DFT results

At the PBEsol level, Cs2CoS2F [P-3m1, trigonal] shows a lowest zone-centre optic mode frequency (negative when imaginary) of 49.88 cm⁻¹.

According to PBEsol, Rb2PdAsP [P2_1/m, monoclinic] has a heat of formation of -0.50 eV/atom.

According to PBEsol, CsBe4P3 [P4/mmm, tetragonal] (remark: without LO-TO splitting) has a highest optical phonon frequency at Γ of 609 cm⁻¹.

At the PBEsol level, Ta2VCo [Immm, orthorhombic] shows a magnetic moment per atom of 0.08 Bohr magnetons per atom.

According to r2SCAN, WV3N4 [Pmm2] (on the lattice of WMo3N4) has a ⟨dNN⟩ of 2.170 angstrom and a ⟨dNN⟩ (V site, 6-fold coordination) of 2.185 angstrom.

According to r2SCAN, PbCaS2 [R-3m, rhombohedral] has an atomic volume of 25.0 Å³/atom.

At the WC level, Al4P2AsSb [Pmm2] shows a theoretical bandgap of 0.48 eV.

According to PBEsol, In2Al5Sb7 [R3m, rhombohedral] has a heat of formation of -0.09 eV/atom.

At the r2SCAN level, Na2MoO2S2 [C2/c, monoclinic] (remark: without LO-TO splitting) shows a highest optical phonon frequency at Γ of 901 cm⁻¹.

At the HSE06 level, open-framework silicon (Si24) (uniaxially strained by -1.6% along [010]) shows an a of 3.840 angstrom, a cell length b of 10.52 angstrom, a c-axis lattice parameter of 12.74 angstrom, a D_calc of 2.175 g/cm^3, a ⟨dNN⟩ of 2.323 angstrom and a minimum first-shell distance around Si of 2.311 angstrom. In the lab, Si (Cmcm) shows a = 3.815, b = 10.684, c = 12.628 Å (single crystal, 100 K, single-crystal X-ray diffraction, on the paper's own axes). In the lab, unstrained Si (Si24, Cmcm) shows a density of 2.163 g/cm³.

According to HSE06+D3(BJ), 1T-HfSe2 [P-3m1] (-2.4% biaxial strain in the (0001) plane) has a theoretical bandgap of 0.75 eV. Measurements on unstrained HfSe2 (P-3m1) find a band gap of 1.1 eV.

At the HSE06+D3(BJ) level, C2H3CuClN [P2_1/m, monoclinic] shows a theoretical bandgap of 4.16 eV.

According to PET-OMat-S (machine-learned potential), TaTi2Mo9 [Immm] has a Hill shear modulus of 77.50 GPa, a Young's modulus E in the Hill approximation of 208.1 GPa, a highest phonon frequency at q = 0 for the cell used in the calculation of 278.9 cm⁻¹, a mixing enthalpy with respect to Immm TiMo3 and Immm TaMo3 of -2.472 meV per atom, a ν_VRH of 0.343 and an isotropic aggregate VP of 5.719 km s⁻¹.

At the DD-r2SCANH level, potassium nitrite (KNO2) [C2, monoclinic] shows a theoretical bandgap of 7.71 eV.

According to r2SCAN, Ag2Al2STeSe2 [C2] (-1% biaxial strain in the (001) plane) has an energy relative to the unstrained structure of 1.074 meV per atom and a mean biaxial stress (tension positive) of -0.689 GPa.

According to HSE06+D3, antimony tritelluride (Sb2Te3) [P-3m1, trigonal] has a theoretical bandgap of 0.62 eV. In experiments on Sb2Te3 (rhombohedral, R-3m), the band gap is 0.3 eV.